{"formula": "Li₃Co₂NiO₆", "sg": "#12", "case": "+0.8% isotropic strain within the (001) plane", "xc": "DFT-PBEsol", "lattice constant a [Å]": 12.58, "lattice constant b [Å]": 2.831, "lattice constant c [Å]": 5.611, "density [g/cm³]": 5.003, "mean distance to the nearest neighbour [Å]": 1.936, "shortest distance from Li to its first shell of neighbours [Å]": 2.016}
{"formula": "K₃NaCrCl₆", "sg": "#166", "case": "8 GPa", "xc": "DFT-r2SCAN", "lattice constant a [Å]": 11.74, "lattice constant c [Å]": 6.177, "density [g/cm³]": 2.735, "mean distance to the nearest neighbour [Å]": 2.582, "shortest distance from Cl to its first shell of neighbours [Å]": 2.464, "longest distance from Cl to its first shell of neighbours [Å]": 2.464}
{"formula": "Sr2TiRuO6", "sg": "P4/mmm", "case": "at 3 GPa", "xc": "DFT-r2SCAN", "lattice constant a [Å]": 3.902, "lattice constant c [Å]": 7.826, "density [g/cm³]": 5.854, "mean distance to the nearest neighbour [Å]": 2.104, "shortest distance from O to its first shell of neighbours [Å]": 1.930, "longest distance from O to its first shell of neighbours [Å]": 1.983}
{"formula": "Cd₃HgZn₂Se₆", "sg": "#156", "case": "-0.75% isotropic strain within the (0001) plane", "xc": "DFT-PBE", "lattice constant a [Å]": 4.231, "lattice constant c [Å]": 21.24, "density [g/cm³]": 5.761, "mean distance to the nearest neighbour [Å]": 2.578, "shortest distance from Hg to its first shell of neighbours [Å]": 2.674, "longest distance from Hg to its first shell of neighbours [Å]": 2.688}
{"formula": "Sr3CuFe2O6", "sg": "P4/mmm", "xc": "DFT-PBEsol", "lattice constant a [Å]": 3.855, "lattice constant c [Å]": 10.36, "density [g/cm³]": 5.761, "mean distance to the nearest neighbour [Å]": 2.085, "shortest distance from O to its first shell of neighbours [Å]": 1.927, "longest distance from O to its first shell of neighbours [Å]": 1.928}
{"formula": "WCrS₂Se₂", "sg": "#156", "xc": "PBE+D3(BJ)", "lattice constant a [Å]": 3.160, "lattice constant c [Å]": 12.30, "density [g/cm³]": 7.144, "mean distance to the nearest neighbour [Å]": 2.394, "shortest distance from Cr to its first shell of neighbours [Å]": 2.306, "longest distance from Cr to its first shell of neighbours [Å]": 2.423}
{"formula": "ordered Ge₁.₅Si₁.₅C", "sg": "#25", "case": "+2.4% isotropic strain within the (001) plane", "xc": "DFT-PBEsol", "lattice constant a [Å]": 3.499, "lattice constant b [Å]": 3.664, "lattice constant c [Å]": 19.99, "density [g/cm³]": 4.228, "mean distance to the nearest neighbour [Å]": 2.121, "shortest distance from Ge to its first shell of neighbours [Å]": 2.113}
{"formula": "YLuSi2O7", "sg": "C2", "case": "+2.25% uniaxial strain along [010]", "xc": "DFT-PBEsol", "lattice constant a [Å]": 6.755, "lattice constant b [Å]": 9.050, "lattice constant c [Å]": 4.686, "density [g/cm³]": 5.130, "mean distance to the nearest neighbour [Å]": 1.744, "shortest distance from Y to its first shell of neighbours [Å]": 2.233}
{"formula": "Cd5S2Se2Te", "sg": "I-4m2", "xc": "DFT-r2SCAN", "lattice constant a [Å]": 4.349, "lattice constant c [Å]": 30.27, "density [g/cm³]": 5.290, "mean distance to the nearest neighbour [Å]": 2.629}
{"formula": "Ba₂LaTaO₆", "sg": "#12", "xc": "DFT-PBE", "lattice constant a [Å]": 10.58, "lattice constant b [Å]": 6.131, "lattice constant c [Å]": 6.193, "density [g/cm³]": 6.974, "mean distance to the nearest neighbour [Å]": 2.194, "β of the conventional cell [°]": 125.1}
{"formula": "Pb₃Mn₂O₆", "sg": "#167", "xc": "PBE+U", "lattice constant a [Å]": 9.964, "lattice constant c [Å]": 11.07}
{"formula": "MgCdZn2O4", "sg": "Pm", "xc": "DFT-PBEsol", "lattice constant a [Å]": 5.674, "lattice constant b [Å]": 3.318, "lattice constant c [Å]": 5.725, "density [g/cm³]": 5.113, "mean distance to the nearest neighbour [Å]": 1.982, "β of the conventional cell [°]": 92.89}
{"formula": "RuCo4Si10", "sg": "C2/m", "xc": "DFT-PBE", "lattice constant a [Å]": 12.24, "lattice constant b [Å]": 3.809, "lattice constant c [Å]": 9.216, "density [g/cm³]": 5.182, "mean distance to the nearest neighbour [Å]": 2.306, "β of the conventional cell [°]": 112.9}
{"formula": "YNb3C3", "sg": "P-6m2", "case": "+3% biaxial strain in the (0001) plane", "xc": "DFT-PBE", "lattice constant a [Å]": 3.580, "lattice constant c [Å]": 10.37, "density [g/cm³]": 5.823, "mean distance to the nearest neighbour [Å]": 2.159, "shortest distance from Nb to its first shell of neighbours [Å]": 2.067, "longest distance from Nb to its first shell of neighbours [Å]": 2.217}
{"formula": "zirconium(IV) selenide (ZrSe₂)", "sg": "#137", "xc": "r2SCAN+D3(BJ)", "lattice constant a [Å]": 4.615, "lattice constant c [Å]": 6.686, "density [g/cm³]": 5.809, "mean distance to the nearest neighbour [Å]": 2.673, "shortest distance from Zr to another atom [Å]": 2.673, "experiment": "ZrSe2 (P-3m1): density = 5.47 g/cm³"}
{"formula": "Hf₂WMoN₄", "sg": "#12", "case": "3 GPa", "xc": "DFT-r2SCAN", "lattice constant a [Å]": 12.64, "lattice constant b [Å]": 2.931, "lattice constant c [Å]": 5.079, "density [g/cm³]": 13.35, "mean distance to the nearest neighbour [Å]": 2.211, "shortest distance from Hf to its first shell of neighbours [Å]": 2.238}
{"formula": "MoReS3Se", "sg": "P3m1", "xc": "PBE+D3(BJ)", "lattice constant a [Å]": 3.173, "lattice constant c [Å]": 24.32, "density [g/cm³]": 7.163, "mean distance to the nearest neighbour [Å]": 2.417}
{"formula": "stannite copper cadmium tin sulphide", "case": "+1.2% isotropic strain within the (001) plane", "xc": "DFT-r2SCAN", "lattice constant a [Å]": 5.652, "lattice constant c [Å]": 10.70, "density [g/cm³]": 4.725, "mean distance to the nearest neighbour [Å]": 2.365, "shortest distance from Sn to its first shell of neighbours [Å]": 2.440, "longest distance from Sn to its first shell of neighbours [Å]": 2.440, "experiment": "unstrained Cu2CdSnS4 (tetragonal, I-42m): a = 5.581 Å, density = 4.766 g/cm³ (X-ray density)"}
{"formula": "HfPtSe4", "sg": "C2/m", "case": "+3.6% biaxial strain in the (100) plane", "xc": "PBE+D3(BJ)", "lattice constant a [Å]": 12.92, "lattice constant b [Å]": 3.848, "lattice constant c [Å]": 6.349, "density [g/cm³]": 8.132, "mean distance to the nearest neighbour [Å]": 2.590, "shortest distance from Se to its first shell of neighbours [Å]": 2.570}
{"formula": "Gd₄Ni₁₃B₄", "sg": "#65", "xc": "PBE+U", "lattice constant a [Å]": 12.02, "lattice constant b [Å]": 12.19, "lattice constant c [Å]": 3.909}
{"formula": "NaLiNb₂O₆", "sg": "#146", "xc": "DFT-PBE", "lattice constant a [Å]": 5.393, "lattice constant c [Å]": 14.01, "density [g/cm³]": 4.402, "mean distance to the nearest neighbour [Å]": 1.960}
{"formula": "In2CuSn", "sg": "P4/mmm", "xc": "DFT-PBE", "lattice constant a [Å]": 3.230, "lattice constant c [Å]": 8.559, "density [g/cm³]": 7.657, "mean distance to the nearest neighbour [Å]": 2.954}
{"formula": "CdSn₂ZnO₄", "sg": "#44", "xc": "DFT-PBE", "lattice constant a [Å]": 5.597, "lattice constant b [Å]": 5.698, "lattice constant c [Å]": 9.351, "density [g/cm³]": 5.337, "mean distance to the nearest neighbour [Å]": 2.120}
{"formula": "TaWCo₆", "sg": "#187", "case": "+1.5% isotropic strain within the (112̄0) plane", "xc": "DFT-PBEsol", "lattice constant a [Å]": 5.115, "lattice constant c [Å]": 4.130, "density [g/cm³]": 12.91, "mean distance to the nearest neighbour [Å]": 2.448, "shortest distance from Co to its first shell of neighbours [Å]": 2.395, "longest distance from Co to its first shell of neighbours [Å]": 2.696}
{"formula": "CdZn₂S₃", "sg": "#156", "case": "+0.8% isotropic strain within the (0001) plane", "xc": "DFT-PBEsol", "lattice constant a [Å]": 3.915, "lattice constant c [Å]": 19.18, "density [g/cm³]": 4.427, "mean distance to the nearest neighbour [Å]": 2.354, "shortest distance from S to its first shell of neighbours [Å]": 2.311, "longest distance from S to its first shell of neighbours [Å]": 2.513}
{"formula": "In₃GaSe₃S", "sg": "#156", "case": "-0.5% isotropic strain within the (0001) plane", "xc": "PBE+D3(BJ)", "lattice constant a [Å]": 3.908, "lattice constant c [Å]": 16.35, "density [g/cm³]": 5.246, "mean distance to the nearest neighbour [Å]": 2.582, "shortest distance from In to its first shell of neighbours [Å]": 2.541, "longest distance from In to its first shell of neighbours [Å]": 2.785}
{"formula": "cobaltous oxide (CoO)", "sg": "#36", "xc": "DFT-PBE", "lattice constant a [Å]": 3.197, "lattice constant c [Å]": 5.297, "density [g/cm³]": 5.474, "mean distance to the nearest neighbour [Å]": 1.935, "experiment": "CoO (Fm-3m): density = 6.438 g/cm³ (298 K)"}
{"formula": "Ba₃Ti₂SnO₉", "sg": "#65", "case": "10 GPa", "xc": "DFT-r2SCAN", "lattice constant a [Å]": 5.617, "lattice constant b [Å]": 16.85, "lattice constant c [Å]": 3.983, "density [g/cm³]": 6.787, "mean distance to the nearest neighbour [Å]": 2.122, "shortest distance from Ba to its first shell of neighbours [Å]": 2.737}
{"formula": "YbMg₂Sb₂", "sg": "#164", "case": "-0.75% isotropic strain within the (0001) plane", "xc": "DFT-PBEsol", "lattice constant a [Å]": 4.590, "lattice constant c [Å]": 7.444, "density [g/cm³]": 5.688, "mean distance to the nearest neighbour [Å]": 2.896, "shortest distance from Mg to its first shell of neighbours [Å]": 2.823, "longest distance from Mg to its first shell of neighbours [Å]": 2.922, "experiment": "unstrained YbMg2Sb2 (P-3m1): a = 4.65, c = 7.54 Å (diffraction)"}
{"formula": "Ru5Pt3", "sg": "P-6m2", "xc": "DFT-r2SCAN", "lattice constant a [Å]": 2.726, "lattice constant c [Å]": 17.73, "density [g/cm³]": 15.87, "mean distance to the nearest neighbour [Å]": 2.652, "shortest distance from Pt to its first shell of neighbours [Å]": 2.726, "longest distance from Pt to its first shell of neighbours [Å]": 2.878}
{"formula": "epsilon-Ag₃Sn", "sg": "#59", "case": "+1.6% isotropic strain within the (001) plane", "xc": "DFT-PBEsol", "lattice constant a [Å]": 4.864, "lattice constant b [Å]": 6.025, "lattice constant c [Å]": 5.038, "density [g/cm³]": 9.950, "mean distance to the nearest neighbour [Å]": 2.900, "shortest distance from Ag to its first shell of neighbours [Å]": 2.896, "experiment": "Ag3Sn (Pmmn): a = 4.78, b = 5.968, c = 5.184 Å (diffraction, on the paper's own axes); unstrained Ag3Sn (Pmmn): density = 9.83 g/cm³ (aged filings)"}
{"formula": "AlIn₂Ga₃As₆", "sg": "#157", "xc": "DFT-PBEsol", "lattice constant a [Å]": 7.086, "lattice constant c [Å]": 6.752, "density [g/cm³]": 5.177, "mean distance to the nearest neighbour [Å]": 2.477, "shortest distance from Ga to its first shell of neighbours [Å]": 2.458, "longest distance from Ga to its first shell of neighbours [Å]": 2.494}